compound  space group  case  lab value  method  remark  cell volume per atom [Å³ per atom]
Cs3TaO2S2  Imm2  -  -  r²SCAN  -  35
YScF6  Fm-3m  -  -  MS-B86bl  -  19
AlB2-type magnesium diboride  -  uniaxial strain ∥ [11-20]: +1.5%  unstrained MgB2 (P6/mmm): volume 9.68 Å³/atom (diffraction)  HSE  -  10
Al4P3Sb  Amm2  -2.4% uniaxial strain along [100]  -  GFN1-xTB (tight binding)  -  22
In2Au3P5  R3m  -  -  HSE  -  23
HfNH  F-43m  -  -  SevenNet-0 (machine-learned potential)  -  10
ZnAlAsS  R3m  (0001) plane strained biaxially by -1.2%  -  r²SCAN  -  21
InGa4AlN6  P3m1  -  -  LAK  -  12
YZrP2  R-3m  -  -  r²SCAN  -  20
HfNb3CN2  Imm2  -  -  r²SCAN  -  13
Sn9Si  R3m  -  -  GFN1-xTB (tight binding)  -  33
Ga3B4P7  I-4m2  (100) plane strained biaxially by -1%  -  HSE  -  15
GeTe2  Fdd2  +1.5% biaxial strain in the (001) plane  -  PET-OMat-S+D3(BJ) (machine-learned potential)  -  36
KGaPo2  I4/mcm  -  -  GGA-PBEsol  -  33
InHSe  P-1  -  -  DFT-LDA  doubtful: it relaxed to a cell whose proportions differ from the given one's by over 8%  22
CsRbLi3I5  Cm  -  -  WC  -  36
Pb2GeSn  Pmm2  at 3 GPa  -  GGA-PBEsol  -  33
Pb3SSeTe  I4mm  -  -  HSE  -  31
Pb2Sn2Se2STe  Cm  +3% biaxial strain in the (001) plane  -  GGA-PBEsol  -  29
Ag3LuBr6  R3  -  -  SevenNet-l3i5 (machine-learned potential)  -  29
ordered NbAs0.25P0.75  Cm  -  -  GGA-PBEsol  -  16
WMoCuAl9  P312  -  -  r²SCAN  -  15
MgCd3Se4  P-43m  -  -  GGA-PBEsol  -  28
Zn4Hg2Se4TeS  Cm  -  -  HSE  -  26